tetragonal Zr2AgCd (space group P4mm, tetragonal) by DFT (r2SCAN) -> ρ_calc 7.93 g/cm3, energy above the convex hull of competing phases 12 meV atom⁻¹, E_coh per atom 3.95 eV atom⁻¹, electronic density of states at the Fermi level N(EF) 0.54 per eV per atom
cubic Ca6Sn2NF (space group Fm-3m, cubic), temperature: 600, bands: hse06, carriers: holes, doping: 19 by phonons at Γ and the response to a field (r2SCAN) -> static dielectric constant used in AMSET 28.5, effective energy of the polar optical phonons 25 meV
cubic Cs2AgAlCl6 (space group Fm-3m, cubic), carriers: both by PBEsol, with HSE06's band energies -> μ_amb 2.32 cm² V⁻¹ s⁻¹
(010) orthorhombic BiNiTe surface (space group Pmn2_1, orthorhombic), spin polarisation off by r2SCAN+rVV10 -> surface energy γ 0.5 J m⁻²
trigonal PbBAsO5 (space group P3_1, trigonal) by hybrid DFT (HSE06) -> computed direct band gap 5.55 eV, computed SOC-corrected band gap 4.96 eV, ρ_calc 5.99 g/cm3, energy above the convex hull of competing phases -2 meV atom⁻¹; vs experimental value: PbBAsO5 (phase not stated): density = 6.098 g/cm³ (single crystal, X-ray density)
rhombohedral Zr2NTe (space group R3m, rhombohedral) by DFT (r2SCAN) -> net spin moment 0.0 μB per atom
(101) tetragonal Th2In surface (space group I4/mcm, tetragonal) by DFT (r2SCAN) -> electron work function 3.2 eV
orthorhombic MgAg5Al2 (space group Fmm2, orthorhombic) by DFT (r2SCAN) -> E_f -0.1 eV atom⁻¹
half-Heusler FeTiTe by DFT (r2SCAN) -> compression modulus 157 GPa
Ce3Pt3Sb4 (space group I-43d), temperature: 600, carriers: electrons, doping: 19 by DFT (r2SCAN) -> AMSET electron mobility along the second-best axis at 600 K 0.0 cm² V⁻¹ s⁻¹, Fröhlich scattering fraction for electrons in the impurity-free crystal at 600 K 74 %, electron POP scattering rate at 600 K (undoped crystal) 44.6 per ps, AMSET carrier mobility at an n-type doping level of 10¹⁹ cm⁻³ and T = 600 K 0.0 cm² V⁻¹ s⁻¹, AMSET n-type conductivity at 600 K for n = 10¹⁹ cm⁻³ 272 S/cm, deformation potential Ξ of the conduction band 1.4 eV
rhombohedral La2Pd3Si (space group R-3m, rhombohedral), spin-orbit: if heavy by phonons alone in r2SCAN, at 300 K -> phonon contribution to the electrical resistivity at 300 K 53.69 micro-ohm cm, r2SCAN electron mean free path at 300 K, including any spin-orbit correction 3.0 nm
triclinic Mn3Fe3(PO4)4 (space group P-1, triclinic) by hybrid DFT (HSE06) -> computed energy gap 3.6 eV
hexagonal ordered Sc1.5Al0.5N (space group P6_3/mmc, hexagonal) by Boltzmann equation in r2SCAN (remark: without scattering by electrons; metallic, and in good metals electrons carry most of the heat; the lattice part leaves out scattering by electrons, so may be too high) -> κL,max/κL,min at 300 K (r2SCAN, BTE) 1.67, lattice contribution to the thermal conductivity along the least conducting axis at 300 K, calculated by solving the BTE with the r²SCAN functional 7.03 W/(m·K), κl,avg at T = 300 K (r²SCAN) 10.2 W/(m·K)
orthorhombic Mn2Pt5Ga (space group Pbam, orthorhombic) by Meep, on r2SCAN -> 365 nm extinction ratio as a wire-grid polarizer 29.6 dB, WGP transmittance at 365 nm 66 %
MgCoSiO4 (space group Pnma) by Boltzmann equation in r2SCAN+U (remark: without scattering by spins) -> lattice thermal conductivity anisotropy κ_max/κ_min at 300 K (r2SCAN+U, BTE) 1.79, lattice thermal conductivity along the least conductive direction at 300 K (BTE, r2SCAN+U) 4.58 W/(m·K), average κ_lat (r2SCAN+U, 300 K) 6.88 W/(m·K)
(102) tetragonal MgZn2BeO4 surface (space group I-42m, tetragonal) by DFT (r2SCAN) -> E_vac − E_VBM 6.0 eV
BeAl2O4 (space group Pnma) by DFT (r2SCAN) -> average volume per atom 8 A^3/atom; vs experimental value: volume = 8.12 Å³/atom (298 K, diffraction)
(110) tetragonal AgCuZnSiTe4 surface (space group I-4, tetragonal) by DFT (r2SCAN) -> surface energy γ 0.5 J m⁻²
rhombohedral Y2W2O7 (space group R3m, rhombohedral) by DFT (r2SCAN) -> net spin moment 0.0 μB per atom
cubic zinc thioaluminate (ZnAl2S4) (space group Fd-3m, cubic) by Boltzmann equation in r2SCAN -> r2SCAN BTE coherent share of κ_lat at 300 K 4.75 %, κL,max/κL,min at 300 K (r2SCAN, BTE) 1.00, lattice contribution to the thermal conductivity along the least conducting axis at 300 K, calculated by solving the BTE with the r²SCAN functional 11.79 W/(m·K), ⟨Γ/ω⟩ (phonon BTE, r2SCAN, 300 K) 1.41 %, directionally averaged lattice thermal conductivity κL at 300 K from the r2SCAN phonon BTE 11.79 W/(m·K), isotropically averaged lattice contribution to the thermal conductivity for a crystallite size of 20 nm at 300 K (DFT, r2SCAN) 3.35 W/(m·K)
(331) cubic Rh2TaGa surface (space group Fm-3m, cubic) by DFT (r2SCAN) -> surface energy γ 1.7 J m⁻²
tetragonal SrPd2P2 (space group I4/mmm, tetragonal) by DFT (r2SCAN) -> G 54 GPa, Young's modulus 139 GPa
orthorhombic MnScGaS4 (space group Pnma, orthorhombic) by DFT (r2SCAN) (remark: without scattering by spins) -> lattice thermal conductivity κa at 300 K from r2SCAN BTE calculations 2.40 W/(m·K), κ_lat,b (300 K, BTE, r2SCAN) 3.43 W/(m·K), lattice thermal conductivity along the c axis at 300 K (BTE, r2SCAN) 3.70 W/(m·K), directionally averaged lattice thermal conductivity κl at 300 K for a monoisotopic composition (Peierls–Boltzmann equation, r2SCAN) 3.20 W/(m·K), largest eigenvalue of κ_lat (r2SCAN, phonon BTE, T = 300 K) 3.70 W/(m·K)
rhombohedral CdGaPS (space group R3m, rhombohedral) by hybrid DFT (HSE06) -> computed direct band gap 2.20 eV, computed SOC-corrected band gap 2.17 eV